First-principles data

formula  space group  case  experiment  theory  remark  result
trigonal yttrium scandium indium nitride (YScInN3)  #156  -  -  DFT (r2SCAN)  -  calculated smallest direct gap 2.457 eV
trigonal intermetallic CoNiAl  #156  -  -  EAM (force field)  doubtful: it relaxed to a cell whose proportions differ from the given one's by over 8%  elastic stiffness constant C44 30.62 GPa; polycrystalline Poisson's ratio ν (Hill average) 0.316; longitudinal wave velocity of the polycrystalline aggregate 4.657 km s⁻¹; polycrystalline shear wave velocity 2.414 km s⁻¹; elastic Debye temperature θD 345.7 K
ScGa2AlN4  Pm  -2% uniaxial strain along [010]  -  revPBE  doubtful  hole effective mass mh* harmonically averaged over directions 0.588 m_e
rhombohedral tantalum niobium carbide (Ta4Nb3C7)  #160  +1% biaxial strain in the (0001) plane  -  DFT-PBEsol  -  lattice strain perpendicular to the (0001) planes -0.725 %
cuprite (Cu2O)  -  +2.4% biaxial strain in the (110) plane, other dimensions held  -  DFT-PBE  -  E_strained − E_unstrained 9.874 meV per atom; mean biaxial stress (tension positive) 4.947 GPa
TaSnS2Se2  P3m1  -2.4% biaxial strain in the (0001) plane  -  DFT (LDA)  -  density of states N(E) averaged over approximately EF ± 0.2 eV 0.313 states/eV per atom
tetragonal strontium magnesium fluoride (SrMgF4)  #129  -  -  PET-MAD-S 1.6 (machine-learned potential)  without LO-TO splitting  maximum zone-center phonon frequency (no LO-TO splitting) 464 cm-1
c-BN  -  +1.5% biaxial strain in the (111) plane  unstrained BN (F-43m): volume 5.91 Å³/atom (diffraction)  GFN1-xTB (tight binding)  -  average volume per atom 6 Å³ per atom